Simulation summary

| Compound | Symmetry | System | lab value | Method | Result |
|---|---|---|---|---|---|
| ZrSn3Se8 (zirconium tin selenide) | P-3m1 | -0.75% biaxial strain parallel to (0001) | - | rVV10 | cell length a 3.872 Å; c-axis lattice parameter 24.62 Å; density ρ 5.608 g/cc; average nearest-neighbor distance ⟨dNN⟩ 2.758 Å; shortest Se nearest-neighbour distance 2.735 Å; largest Se–ligand distance in the first coordination shell 2.766 Å |
| copper indium selenide | P-4m2 | uniaxial strain ∥ [001]: +2% | unstrained CuInSe2 (chalcopyrite, I-42d): density = 5.77 g/cm³ | DFT (PBE) | cell length a 4.144 Å; c-axis lattice parameter 5.951 Å; density ρ 5.465 g/cc; average nearest-neighbor distance ⟨dNN⟩ 2.503 Å; shortest Cu nearest-neighbour distance 2.451 Å; largest Cu–ligand distance in the first coordination shell 2.451 Å |
| Ho4Co13B4 | Cmmm | - | - | DFT (PBE) | cell length a 11.94 Å; unit cell dimension b 12.22 Å; c-axis lattice parameter 3.830 Å |
| Ag2Cr3O8Sb | R-3m | - | - | PBE+U | cell length a 6.278 Å; c-axis lattice parameter 15.54 Å |
| Zn2SeTe | P3m1 | +0.75% biaxial strain in the (11-20) plane | - | DFT (PBE) | cell length a 4.230 Å; c-axis lattice parameter 6.967 Å; density ρ 5.223 g/cc; average nearest-neighbor distance ⟨dNN⟩ 2.544 Å; shortest Te nearest-neighbour distance 2.632 Å; largest Te–ligand distance in the first coordination shell 2.691 Å |
| ordered Ga0.2Al0.8P0.2As0.8 | R3m | -1% biaxial strain parallel to (0001) | - | DFT (PBE) | cell length a 3.981 Å; c-axis lattice parameter 49.47 Å; density ρ 3.729 g/cc; average nearest-neighbor distance ⟨dNN⟩ 2.438 Å; shortest As nearest-neighbour distance 2.452 Å; largest As–ligand distance in the first coordination shell 2.480 Å |
| intermetallic Cu2SnBi | P-6m2 | - | - | DFT (PBEsol) | cell length a 4.232 Å; c-axis lattice parameter 5.070 Å; density ρ 9.604 g/cc; average nearest-neighbor distance ⟨dNN⟩ 2.610 Å |
| ordered Sn0.5Ge0.5TiO4 | Pmmm | - | - | DFT (PBEsol) | cell length a 2.983 Å; unit cell dimension b 6.526 Å; c-axis lattice parameter 6.536 Å; density ρ 5.418 g/cc; average nearest-neighbor distance ⟨dNN⟩ 1.946 Å; shortest Ge nearest-neighbour distance 1.911 Å |
| HfZr2TiN4 | Pmm2 | - | - | r2SCAN meta-GGA | cell length a 3.120 Å; unit cell dimension b 5.384 Å; c-axis lattice parameter 5.397 Å; density ρ 8.514 g/cc; average nearest-neighbor distance ⟨dNN⟩ 2.223 Å; shortest N nearest-neighbour distance 2.200 Å |
| SbTe4 | P4/mcc | -0.75% biaxial strain parallel to (001) | - | DFT (PBE) | cell length a 6.425 Å; c-axis lattice parameter 8.108 Å; density ρ 6.274 g/cc; average nearest-neighbor distance ⟨dNN⟩ 2.943 Å; shortest Te nearest-neighbour distance 2.869 Å; largest Te–ligand distance in the first coordination shell 2.869 Å |
| BrCsGeI2 | Pmmm | - | - | DFT (PBE) | cell length a 4.478 Å; unit cell dimension b 5.527 Å; c-axis lattice parameter 8.206 Å; density ρ 4.409 g/cc; average nearest-neighbor distance ⟨dNN⟩ 3.150 Å; shortest Br nearest-neighbour distance 2.764 Å |
| ordered In0.5Ga0.5Se | - | two-dimensional (2D) nanosheet | - | DFT (PBE) | cell length a 6.831 Å; average nearest-neighbor distance ⟨dNN⟩ 2.532 Å; thickness d from the bottommost to the topmost atom 5.117 Å |
| trigonal tellurium | - | - | a = 4.45, c = 5.93 Å (298 K), density = 6.24 g/cm³ (hexagonal (trigonal symmetry), 298 K) | PBE+D3(BJ) | cell length a 4.308 Å; c-axis lattice parameter 5.979 Å; density ρ 6.616 g/cc; average nearest-neighbor distance ⟨dNN⟩ 2.917 Å; shortest Te nearest-neighbour distance 2.917 Å; largest Te–ligand distance in the first coordination shell 2.917 Å |
| Sn6SSe3Te2 | C2/m | +1.2% biaxial strain in the (001) plane | - | r2SCAN meta-GGA | cell length a 19.08 Å; unit cell dimension b 4.370 Å; c-axis lattice parameter 8.583 Å; density ρ 5.922 g/cc; average nearest-neighbor distance ⟨dNN⟩ 2.999 Å; shortest Te nearest-neighbour distance 3.083 Å |
| Cd3S5TeZn3 | P3m1 | - | - | DFT (PBEsol) | cell length a 4.004 Å; c-axis lattice parameter 20.10 Å; density ρ 4.888 g/cc; average nearest-neighbor distance ⟨dNN⟩ 2.419 Å |
| CNZr2 | R-3m | -0.75% biaxial strain parallel to (0001) | - | DFT (PBEsol) | cell length a 3.239 Å; c-axis lattice parameter 16.08 Å; density ρ 7.109 g/cc; average nearest-neighbor distance ⟨dNN⟩ 2.297 Å; shortest C nearest-neighbour distance 2.294 Å; largest C–ligand distance in the first coordination shell 2.294 Å |
| Er2Mn6P3 (erbium manganese phosphide) | I4_1/amd | - | - | DFT (PBE) | cell length a 3.853 Å; c-axis lattice parameter 42.80 Å |
| MoSe2Te2Zr | Cm | - | - | PBE+D3(BJ) | cell length a 14.40 Å; unit cell dimension b 3.213 Å; c-axis lattice parameter 6.337 Å; density ρ 6.965 g/cc; average nearest-neighbor distance ⟨dNN⟩ 2.653 Å; lattice angle β of the conventional cell 102.5 deg |
| AuSi4 (gold silicide) | Ccce | at a pressure of 2.5 GPa | - | DFT (PBEsol) | cell length a 5.559 Å; unit cell dimension b 10.05 Å; c-axis lattice parameter 5.599 Å; density ρ 6.566 g/cc; average nearest-neighbor distance ⟨dNN⟩ 2.432 Å; shortest Si nearest-neighbour distance 2.401 Å |
| InGaAl2P4 | R3m | -0.75% uniaxial strain along [0001] | - | DFT (PBEsol) | cell length a 3.938 Å; c-axis lattice parameter 76.63 Å; density ρ 3.508 g/cc; average nearest-neighbor distance ⟨dNN⟩ 2.372 Å; shortest Al nearest-neighbour distance 2.344 Å; largest Al–ligand distance in the first coordination shell 2.390 Å |
| GeN4Si2 | Pm | +2.4% biaxial strain parallel to (100) | - | DFT (PBE) | cell length a 7.742 Å; unit cell dimension b 3.057 Å; c-axis lattice parameter 8.001 Å; density ρ 3.774 g/cc; average nearest-neighbor distance ⟨dNN⟩ 1.774 Å; shortest N nearest-neighbour distance 1.740 Å |
| Mg2CdHg3O6 (magnesium cadmium mercury oxide) | R3 | +1% biaxial strain parallel to (0001) | - | DFT (PBEsol) | cell length a 6.041 Å; c-axis lattice parameter 17.36 Å; density ρ 7.800 g/cc; average nearest-neighbor distance ⟨dNN⟩ 2.073 Å; shortest Cd nearest-neighbour distance 2.152 Å; largest Cd–ligand distance in the first coordination shell 2.239 Å |
| intermetallic Ag2AuSn | P3m1 | +1% biaxial strain parallel to (0001) | - | DFT (PBEsol) | cell length a 3.060 Å; c-axis lattice parameter 9.347 Å; density ρ 11.64 g/cc; average nearest-neighbor distance ⟨dNN⟩ 2.871 Å; shortest Ag nearest-neighbour distance 2.825 Å; largest Ag–ligand distance in the first coordination shell 3.063 Å |
| β-NOTa | P2_1/c | -1.5% biaxial strain parallel to (001) | NOTa (baddeleyite (monoclinic), P21/c): a = 4.967, b = 5.035, c = 5.183 Å (300 K, powder XRD, on the paper's own axes) | DFT (PBE) | cell length a 4.933 Å; unit cell dimension b 4.990 Å; c-axis lattice parameter 5.276 Å; density ρ 10.92 g/cc; average nearest-neighbor distance ⟨dNN⟩ 2.014 Å; shortest O nearest-neighbour distance 1.997 Å |
| intermetallic CeLaZn4 | Imm2 | -0.75% biaxial strain parallel to (001) | - | DFT (PBEsol) | cell length a 4.515 Å; unit cell dimension b 7.272 Å; c-axis lattice parameter 7.457 Å; density ρ 7.332 g/cc; average nearest-neighbor distance ⟨dNN⟩ 2.747 Å; shortest La nearest-neighbour distance 3.078 Å |
| germanium disulphide | I-42d | uniaxial strain ∥ [110]: +3% | unstrained GeS2 (I-42d): a = 5.48, c = 9.143 Å (diffraction); unstrained GeS2 (phase not stated): density = 3.01 g/cm³ | DFT (PBE) | cell length a 5.882 Å; c-axis lattice parameter 8.950 Å; density ρ 2.934 g/cc; average nearest-neighbor distance ⟨dNN⟩ 2.251 Å; shortest Ge nearest-neighbour distance 2.251 Å; largest Ge–ligand distance in the first coordination shell 2.252 Å |
| ordered PbZr0.5Ti0.5O3 | P4/mmm | at a pressure of 3 GPa | - | DFT (PBE) | cell length a 4.076 Å; c-axis lattice parameter 8.067 Å; density ρ 8.046 g/cc; average nearest-neighbor distance ⟨dNN⟩ 2.152 Å; shortest Pb nearest-neighbour distance 2.791 Å; largest Pb–ligand distance in the first coordination shell 2.946 Å |
| intermetallic Pt2NiCu9 | P4/mmm | - | - | DFT (PBEsol) | cell length a 3.636 Å; c-axis lattice parameter 10.78 Å; density ρ 11.89 g/cc; average nearest-neighbor distance ⟨dNN⟩ 2.528 Å; shortest Pt nearest-neighbour distance 2.571 Å; largest Pt–ligand distance in the first coordination shell 2.594 Å |
| TiSnTaS6 (titanium tin tantalum sulfide) | P3m1 | - | - | r²SCAN+D3(BJ) | cell length a 3.481 Å; c-axis lattice parameter 17.53 Å; density ρ 4.871 g/cc; average nearest-neighbor distance ⟨dNN⟩ 2.481 Å; shortest S nearest-neighbour distance 2.435 Å; largest S–ligand distance in the first coordination shell 2.524 Å |
| intermetallic Ni4AgCuSn2 | Pm | - | - | DFT (PBEsol) | cell length a 5.328 Å; unit cell dimension b 4.302 Å; c-axis lattice parameter 5.373 Å; density ρ 9.868 g/cc; average nearest-neighbor distance ⟨dNN⟩ 2.568 Å; lattice angle β of the conventional cell 118.4 deg |
| ordered Mg0.75Zn0.25O | P4/mmm | - | - | DFT (PBE) | cell length a 3.022 Å; c-axis lattice parameter 8.538 Å; density ρ 4.308 g/cc; average nearest-neighbor distance ⟨dNN⟩ 2.124 Å; shortest O nearest-neighbour distance 2.107 Å; largest O–ligand distance in the first coordination shell 2.162 Å |
| PtNiGeSi | Pmn21 | -1.5% uniaxial strain along [010] | - | DFT-LDA | cell length a 3.512 Å; unit cell dimension b 5.402 Å; c-axis lattice parameter 5.830 Å; density ρ 10.64 g/cc; average nearest-neighbor distance ⟨dNN⟩ 2.384 Å; shortest Si nearest-neighbour distance 2.365 Å |